Simulation summary

formula & symmetry & case & functional & remark & result & expt. \\
\hline
NiPdScZn & F-43m, No. 216 & - & PET-OMat-S (machine-learned potential) & - & lowest zone-center optical phonon frequency (negative if imaginary) 113.0 cm⁻¹ & - \\
Ca2NSbZn & P21/m, No. 11 & -0.5% biaxial strain in the (100) plane & HSE & - & mean atomic volume 22 Å3/atom & - \\
PtS2Se4Ta2 & P3m1, No. 156 & on the lattice of HfTa2S2Se4 & rev-vdW-DF2 & - & electronic DOS in a window of about ±0.2 eV centered on the Fermi energy 0.795 states/eV per atom & - \\
PPbPd5 & P4/mmm, No. 123 & - & vdW-DF3-opt2 & - & enthalpy of formation -0.4 eV/atom & - \\
Hg2Mg2Se5Sn & R3m, No. 160 & - & MACE-MPA-0 (machine-learned potential) & - & mean atomic volume 24 Å3/atom & - \\
CdLi2SiTe4 & I-42m, No. 121 & -1.5% uniaxial strain along [001] & r²SCAN & - & mean atomic volume 30 Å3/atom & - \\
Ti5TaSiC3 & P3m1 & - & r²SCAN & - & reflectance at 589 nm 51.43 %; n at 589 nm 3.146; k (589 nm) 2.953; n at 193 nm 1.690; k (193 nm) 2.245 & - \\
AsAuPb & P213, No. 198 & - & HSE & without LO-TO splitting & maximum zone-center phonon frequency (no LO-TO splitting) 179 cm⁻¹ & - \\
B6NP5 & Pmm2, No. 25 & +1.5% biaxial strain in the (001) plane & PET-MAD-S 1.6 (machine-learned potential) & - & strain-induced change in total energy 5.902 meV atom⁻¹; average in-plane stress (tensile positive) 5.769 GPa & - \\
GaInO3 & P61, No. 169 & -3% uniaxial strain along [0001], other dimensions held & GGA-PBEsol & - & electron effective mass m* 0.31 m0 & - \\
Ca4PtAg & C2/c & +1.6% biaxial strain in the (001) plane & r²SCAN & - & lattice parameter a 9.579 Å; cell parameter along the b axis 13.88 Å; lattice parameter c 6.713 Å; ρ 4.181 g/cm³; average distance from each atom to its closest neighbor 2.997 Å; minimum first-shell coordination distance d_min of Pt 2.931 Å & - \\
D019 Fe3Ge & P63/mmc, No. 194 & - & LDA & - & electronic DOS in a window of about ±0.2 eV centered on the Fermi energy 1.321 states/eV per atom; near-E_F spin polarization -12.44 %; maximum spin magnetic moment on a single atom 1.574 μ_B & ordered moment 2 μB (hexagonal kagome, Mn3Sn type, for Fe) \\
Fe2K6O5 & Cm, No. 8 & +0.8% uniaxial strain along [001] & HSE & - & calculated min. direct gap 2.857 eV; uniaxial stress (tension positive) 0.262 GPa & - \\
Cu2In3Sn & Cmmm, No. 65 & - & HSE & - & calculated E_g 0.0 eV & - \\
Pb3Se3SnTe & Amm2, No. 38 & -3% biaxial strain in the (001) plane & HSE & - & calculated E_g 0.0 eV & - \\
GeSi8Sn & Imm2, No. 44 & - & PBE0 & - & calculated min. direct gap 1.514 eV & - \\
As2SbSc4Se & P2/m, No. 10 & - & r²SCAN & - & mean atomic volume 22 Å3/atom & - \\
alpha-oxygen & C2/m, No. 12 & started as C2/c & HSE06+D3 & - & calculated E_g 4.7 eV & - \\
Ag3Al4Co6Rh3 & Cm, No. 8 & - & r²SCAN & - & enthalpy of formation -0.2 eV/atom & - \\
CdI2O2Sn2 & C2/m, No. 12 & on the lattice of Pb2CdO2I2 & HSE & - & calculated min. direct gap 2.484 eV & - \\
CdEu2In6 & P-3m1, No. 164 & - & GGA-PBEsol & - & ρ 7.928 g/cm³; average distance from each atom to its closest neighbor 3.005 Å; lattice parameter a 6.463 Å; lattice parameter c 6.399 Å; average of the 18 shortest interatomic distances from the Eu site 3.694 Å & - \\
Sb2SeS2 & - & sheet, +3% biaxial strain in its plane & r²SCAN & - & average distance from each atom to its closest neighbor 2.523 Å; thickness between the outermost atoms 4.971 Å; minimum first-shell coordination distance d_min of Sb 2.415 Å; d_max from Sb to its first coordination shell 3.324 Å & - \\
Pt4Sb4Zr3 & I-42m, No. 121 & - & r²SCAN+D3(BJ) & - & calculated E_g 1.3 eV & - \\
Li2MoNaO4 & P-42c, No. 112 & - & GGA-PBEsol & doubtful: the gap is so narrow that the bands may be inverted & electron effective mass m* 2.45 m0 & - \\